DFT results

PET-OMat-S+D3(BJ) (machine-learned potential) run on Al2NP (space group R3m) finished: volume = 14.8 Å³ per atom
GGA-PBE run on LiCaAs (space group #189) finished: volume = 21.1 Å³ per atom
PET-OMAD-S (machine-learned potential) run on MgSrSe₂ (space group #123) finished: volume = 25.7 Å³ per atom
PBE+D3(BJ) run on alpha-magnesium chloride finished: volume = 22.1 Å³ per atom [lab value: volume 21.88 Å³/atom (diffraction)]
MACE-MPA-0 (machine-learned potential) run on L12 FeNi₃ finished: volume = 11.2 Å³ per atom [lab value: volume 11.14 Å³/atom (diffraction)]
PBE+D3(BJ) run on Bi₃SbTe₆ (space group #8) finished: volume = 33.1 Å³ per atom
GGA-PBEsol run on Mg₃CdSeTeS₂ (space group #25) finished: volume = 26.4 Å³ per atom
PET-MAD-S 1.6 (machine-learned potential) run on Nb₃Ta₃C₂N (space group #143) finished: volume = 13.7 Å³ per atom
PET-OMat-S (machine-learned potential) run on Cu₂RbKCl₃Br₃ (space group #8) finished: volume = 28.6 Å³ per atom
GGA-PBEsol run on Mg2SnO4 (space group Pbam) finished: volume = 11.2 Å³ per atom
LAK run on diamond-cubic Ge (space group Fd-3m) finished: volume = 24.3 Å³ per atom [lab value: volume 22.64 Å³/atom (298 K, diffraction)]
MACE-MPA-0 (machine-learned potential) run on α-quartz germanium dioxide finished: volume = 14.4 Å³ per atom [lab value: volume 13.53 Å³/atom (diffraction)]
PET-OMAD-S (machine-learned potential) run on ordered W₀.₆Mo₀.₄ (space group #12) finished: volume = 15.6 Å³ per atom
GGA-PBEsol run on Zr2Mo3WN6 (space group Cm) finished: volume = 10.6 Å³ per atom
PET-OMat-S+D3(BJ) (machine-learned potential) run on SnSSe (space group #11) finished: volume = 24.3 Å³ per atom
PBEsol+D3 run on zinc-blende cadmium telluride finished: volume = 33.7 Å³ per atom [lab value: volume 34.01 Å³/atom (diffraction)]
LDA run on ordered In₀.₇₅Ga₀.₂₅Sb (space group #215) finished: volume = 32.2 Å³ per atom
PET-OMat-S+D3(BJ) (machine-learned potential) run on Cd2Hg2SeTe3 (space group Cm) finished: volume = 33.5 Å³ per atom
LDA run on CdI2-type iron(II) bromide finished: volume = 22.2 Å³ per atom [lab value: volume 25.63 Å³/atom (293 K, diffraction)]
PET-MAD-S 1.6 (machine-learned potential) run on hexagonal tungsten trioxide (space group #191) finished: volume = 14.9 Å³ per atom [lab value: volume 14.99 Å³/atom (diffraction)]
PET-OMat-S (machine-learned potential) run on Ge2BiSbTe5 (space group Cm) finished: volume = 33.3 Å³ per atom
EAM (force field) run on AlZr (space group #123) finished: volume = 20.9 Å³ per atom
PET-MAD-S 1.6 (machine-learned potential) run on Ba2BiSbS6 (space group C2/m) finished: volume = 27.0 Å³ per atom
revPBE run on Mg6SeSTe4 (space group C2/m) finished: volume = 25.2 Å³ per atom
PET-OMAD-S (machine-learned potential) run on Sn3Si2GeC6 (space group Cm) finished: volume = 13.3 Å³ per atom
MACE-MPA-0+D3(BJ) (machine-learned potential) run on corundum-type indium oxide finished: volume = 13.0 Å³ per atom [lab value: volume 12.61 Å³/atom (diffraction)]
PET-OMAD-S (machine-learned potential) run on SnRbCsI₄Br₂ (space group #119) finished: volume = 39.8 Å³ per atom
GGA-PBEsol run on VAlC₂ (space group #160) finished: volume = 11.7 Å³ per atom
r²SCAN run on rock-salt lithium bromide (space group #225) finished: volume = 20.7 Å³ per atom [lab value: volume 20.81 Å³/atom (diffraction)]
GGA-PBE run on Zn₂Cu₅ (space group #166) finished: volume = 12.6 Å³ per atom
rVV10 run on 2H-niobium disulfide (space group #194) finished: volume = 20.2 Å³ per atom
PET-OMat-S (machine-learned potential) run on TiNbSi4 (space group F222) finished: volume = 14.5 Å³ per atom